Q: What does r²SCAN give for wurtzite aluminum nitride (space group P6_3mc) (+1.5% biaxial strain in the (0001) plane)?
A: The static dielectric constant is 8.
Experimentally, unstrained AlN (P63mc) has a static permittivity of 9.

Task: estimate the PET-OMat-S (machine-learned potential) result for VW2Ge3Si3 (space group I4mm).
Answer: bulk modulus 175 GPa

Q: What does GGA-PBEsol give for YRe2SiC (space group Cmcm) (-0.75% uniaxial strain along [100])?
A: The density of states within about 0.2 eV of the Fermi level is 0.446 states/eV per atom, the energy relative to the unstrained cell is 0.638 meV/atom and the uniaxial stress, positive in tension is -1.284 GPa.

Q: What does PET-OMAD-S (machine-learned potential) give for MgGaAlO4 (space group Imma) (-0.8% uniaxial strain along [100])?
A: The volume is 10 Å³/atom.

Q: What does GGA-PBE give for Al2PAs (space group P-4m2) (+3.6% shear strain between [100] and [001])?
A: The energy relative to the unstrained cell is 4.987 meV/atom and the shear stress is 2.005 GPa.

Q: What does PET-MAD-S 1.6 (machine-learned potential) give for Ba4Nb2O9 (space group P6_3/m) (+2.4% biaxial strain in the (0001) plane)?
A: The energy relative to the unstrained cell is 8.833 meV/atom and the mean in-plane stress, positive in tension is 3.282 GPa.

Q: What does r2SCAN+D3(BJ) give for SrCaO2 (space group Pnma) (remark: doubtful: it includes the strain energy of another functional's geometry)?
A: The energy relative to the P-6m2 structure is -20.18 meV/atom.

Q: What does GGA-PBEsol give for a sheet of MgZnCl4?
A: The ionization potential is 7.8 eV.

Task: estimate the GGA-PBEsol result for Ba3BPO3 (space group P6_3/mmc).
Answer: lattice constant a 5.467 Å, lattice constant c 13.37 Å, density 4.815 g/cm³ and mean distance to the nearest neighbour 2.129 Å
Experimentally, it has a = 5.502, c = 13.506 Å (diffraction).

Task: estimate the PET-OMat-S (machine-learned potential) result for NiO (space group R-3m) (+2% biaxial strain in the (11-20) plane).
Answer: energy relative to the unstrained cell 7.589 meV/atom and mean in-plane stress, positive in tension 6.532 GPa

Task: estimate the PET-OMat-S+D3(BJ) (machine-learned potential) result for antimony sulfobromide (space group Pnma) (remark: without LO-TO splitting).
Answer: highest zone-center phonon 315 cm-1

Task: estimate the GGA-PBEsol result for PtNi4Si10 (space group R-3m).
Answer: formation energy -0.4 eV/atom

Q: What does r2SCAN+D3(BJ) give for Ga4Al2P3As3 (space group P3m1) (+1% uniaxial strain along [11-20], other dimensions held)?
A: The calculated band gap is 1.2 eV.

Q: What does GGA-PBEsol give for wurtzite InP (space group P63mc)?
A: The hole mass (harmonic mean over directions) is 0.145 m_e.
Measurements on InP (P63mc) find a hole mass of 0.25 m_e (nanostructure, in the basal plane, magneto-photoluminescence up to 29 T).

Task: estimate the MACE-MPA-0 (machine-learned potential) result for PbAl2TiO6 (space group R32).
Answer: lowest optical phonon at the zone centre (negative if imaginary) -345.1 cm⁻¹

Q: What does GGA-PBEsol give for Na3Cu2 (space group P4/mmm) (at 2 GPa)?
A: The volume is 20 Å³/atom.

Task: estimate the GGA-PBE result for scandium tantalate (space group P2_1) (+4.5% biaxial strain in the (100) plane).
Answer: electron effective mass 1.47 m_e

Q: What does PET-OMat-S (machine-learned potential) give for PtNi2IrGe2Si2 (space group Pm)?
A: The lowest optical phonon at the zone centre (negative if imaginary) is 93.92 cm⁻¹.

Q: What does r2SCAN+D3(BJ) give for sodium antimonate (space group Cmcm) (remark: doubtful: it includes the strain energy of another functional's geometry)?
A: The formation energy is -1.8 eV/atom.

Task: estimate the GGA-PBE result for Sn3GeO4 (space group Cm) (at 3 GPa).
Answer: calculated smallest direct gap 1.587 eV

Q: What does r²SCAN give for Sc2AlN3 (space group P-3m1)?
A: The calculated smallest direct gap is 2.284 eV.

Task: estimate the GGA-PBEsol result for klockmannite copper(II) selenide (space group P6_3/mmc).
Answer: volume 19 Å³/atom
Measurements on it find a volume of 19.31 Å³/atom (diffraction).

Task: estimate the GGA-PBEsol result for In4N3As (space group Pmm2) (remark: doubtful: it includes the strain energy of another functional's geometry).
Answer: formation energy 0.1 eV/atom

Task: estimate the GGA-PBEsol result for ScPtCdAl (space group F-43m).
Answer: density 9.094 g/cm³, mean distance to the nearest neighbour 2.823 Å, lattice constant a 6.520 Å and mean distance from the Pt site to its 8 nearest neighbours 2.823 Å

Task: estimate the r2SCAN+rVV10 result for rutile-type cobalt(II) fluoride.
Answer: magnetic moment 0.0 μB/atom

Task: estimate the GGA-PBEsol result for Cr4AlN3 (space group P6_3/mmc).
Answer: volume 10 Å³/atom

Task: estimate the DFT-LDA result for rock-salt tin monosulfide.
Answer: bulk modulus 67 GPa
When SnS (alpha) is measured, the bulk modulus is 36.6 GPa.

Task: estimate the GGA-PBEsol result for Al2Ga2SbBi3 (space group Pm).
Answer: volume 26 Å³/atom

Q: What does DFT-LDA give for CdInAlO4 (space group R3m) (+1.5% biaxial strain in the (0001) plane)?
A: The energy relative to the unstrained cell is 3.818 meV/atom and the mean in-plane stress, positive in tension is 3.290 GPa.

Q: What does PBE+D3(BJ) give for 1T-tin disulfide (-1.6% biaxial strain in the (0001) plane)?
A: The volume is 22 Å³/atom.

Q: What does GGA-PBEsol give for α-bismuth triborate (-1.6% uniaxial strain along [001])?
A: The energy relative to the unstrained cell is 1.492 meV/atom and the uniaxial stress, positive in tension is -1.946 GPa.

Q: What does GGA-PBE give for Na6CS (space group P-6m2) (remark: doubtful: it includes the strain energy of another functional's geometry)?
A: The formation energy is 0.1 eV/atom.